Q: What does DFT (r2SCAN) give for CaCd2Zn2Te5 (R3m) (+0.75% uniaxial strain along [0001]) (remark: without LO-TO splitting)?
A: The maximum zone-center phonon frequency (no LO-TO splitting) is 231 cm⁻¹.

Q: What does DFT-LDA give for tetragonal ordered Mg0.5Zn0.5PbSe2 (P-42m) (remark: without LO-TO splitting)?
A: The maximum zone-center phonon frequency (no LO-TO splitting) is 263 cm⁻¹.

Q: What does DFT (r2SCAN) give for tetragonal ZnRh2Sc3 (P4/mmm) (remark: without LO-TO splitting)?
A: The maximum zone-center phonon frequency (no LO-TO splitting) is 293 cm⁻¹.

Q: What does PET-OMat-S (machine-learned potential) give for hexagonal Cu5Pt (P-62m) (remark: without LO-TO splitting)?
A: The maximum zone-center phonon frequency (no LO-TO splitting) is 230 cm⁻¹.

Q: What does hybrid DFT (HSE06) give for tetragonal CsF2 (I4/mmm) (+5.4% [110]/[001] shear strain) (remark: doubtful: the cell may not be fully relaxed; without LO-TO splitting)?
A: The maximum zone-center phonon frequency (no LO-TO splitting) is 305 cm⁻¹.

Q: What does DFT (r2SCAN) give for tetragonal LuBa2O3Br (P4/nmm) (remark: without LO-TO splitting)?
A: The maximum zone-center phonon frequency (no LO-TO splitting) is 586 cm⁻¹.

Task: estimate the DFT (r2SCAN) result for tetragonal GaInCuAuTe4 (I-4) (remark: without LO-TO splitting).
Answer: maximum zone-center phonon frequency (no LO-TO splitting) 199 cm⁻¹

Task: estimate the DFT (r2SCAN) result for Li2GaF5 (P4/mmm) (remark: without LO-TO splitting).
Answer: maximum zone-center phonon frequency (no LO-TO splitting) 702 cm⁻¹

Q: What does DFT (PBEsol) give for rutile titanium dioxide (P4_2/mnm) (remark: without LO-TO splitting)?
A: The maximum zone-center phonon frequency (no LO-TO splitting) is 795 cm⁻¹.
In the lab, it shows a highest zone-centre phonon of 826 cm⁻¹ (rutile, single crystal, B2g mode).

Q: What does SevenNet-0 (machine-learned potential) give for Ge4S2SeTe (P4mm) (remark: without LO-TO splitting)?
A: The maximum zone-center phonon frequency (no LO-TO splitting) is 243 cm⁻¹.

Task: estimate the DFT (r2SCAN) result for Ir2PdGa3 (P4/mmm) (+4.5% shear strain between [100] and [001]) (remark: without LO-TO splitting).
Answer: maximum zone-center phonon frequency (no LO-TO splitting) 250 cm⁻¹

Task: estimate the DFT (r2SCAN) result for scheelite-type lutetium orthovanadate (+1% (110) biaxial strain, out-of-plane dimension fixed) (remark: without LO-TO splitting).
Answer: maximum zone-center phonon frequency (no LO-TO splitting) 833 cm⁻¹
As measured, unstrained LuVO4 (I41/a) has a highest zone-centre phonon of 830 cm⁻¹ (Raman).

Task: estimate the DFT (PBEsol) result for tetragonal ordered AlAs0.4Sb0.6 (I-4m2) (remark: without LO-TO splitting).
Answer: maximum zone-center phonon frequency (no LO-TO splitting) 352 cm⁻¹

Q: What does r²SCAN+rVV10 give for trigonal WZrS2Te2 (P3m1) (remark: without LO-TO splitting)?
A: The maximum zone-center phonon frequency (no LO-TO splitting) is 369 cm⁻¹.

Q: What does PET-MAD-S 1.6 (machine-learned potential) give for ScZrN (P-6m2) (+0.75% biaxial strain in the (11-20) plane) (remark: without LO-TO splitting)?
A: The maximum zone-center phonon frequency (no LO-TO splitting) is 540 cm⁻¹.

Task: estimate the HISS result for LiCo2Si (Fm-3m) (on the lattice of LiRh2Si) (remark: doubtful; without LO-TO splitting).
Answer: maximum zone-center phonon frequency (no LO-TO splitting) 492 cm⁻¹

Task: estimate the DFT (r2SCAN) result for cubic rubidium calcium bromide (Pm-3m) (remark: without LO-TO splitting).
Answer: maximum zone-center phonon frequency (no LO-TO splitting) 213 cm⁻¹

Q: What does MACE-MPA-0 (machine-learned potential) give for orthorhombic CoBaO2 (Cmcm) (remark: doubtful: it relaxed to a cell whose proportions differ from the given one's by over 8%; without LO-TO splitting)?
A: The maximum zone-center phonon frequency (no LO-TO splitting) is 511 cm⁻¹.

Q: What does r²SCAN+D3(BJ) give for GaSbO4 (F-43m) (remark: without LO-TO splitting)?
A: The maximum zone-center phonon frequency (no LO-TO splitting) is 1019 cm⁻¹.

Q: What does DFT (PBEsol) give for orthorhombic CoZrMg (Cmcm) (remark: without LO-TO splitting)?
A: The maximum zone-center phonon frequency (no LO-TO splitting) is 279 cm⁻¹.

Task: estimate the DFT (r2SCAN) result for trigonal GeSi5C5Sn (P3m1) (P = 5 GPa) (remark: without LO-TO splitting).
Answer: maximum zone-center phonon frequency (no LO-TO splitting) 907 cm⁻¹

Task: estimate the DFT-LDA result for monoclinic BiAl2SbTe4 (P2/m) (lattice parameters set to Al2BiAsTe4 values) (remark: without LO-TO splitting).
Answer: maximum zone-center phonon frequency (no LO-TO splitting) 244 cm⁻¹

Task: estimate the MACE-MPA-0 (machine-learned potential) result for monoclinic ordered In0.75Ga0.25P0.75Sb0.25 (Cm) (remark: without LO-TO splitting).
Answer: maximum zone-center phonon frequency (no LO-TO splitting) 321 cm⁻¹

Q: What does MACE-MPA-0 (machine-learned potential) give for monoclinic ZrCdGeO5 (C2/c) (remark: without LO-TO splitting)?
A: The maximum zone-center phonon frequency (no LO-TO splitting) is 796 cm⁻¹.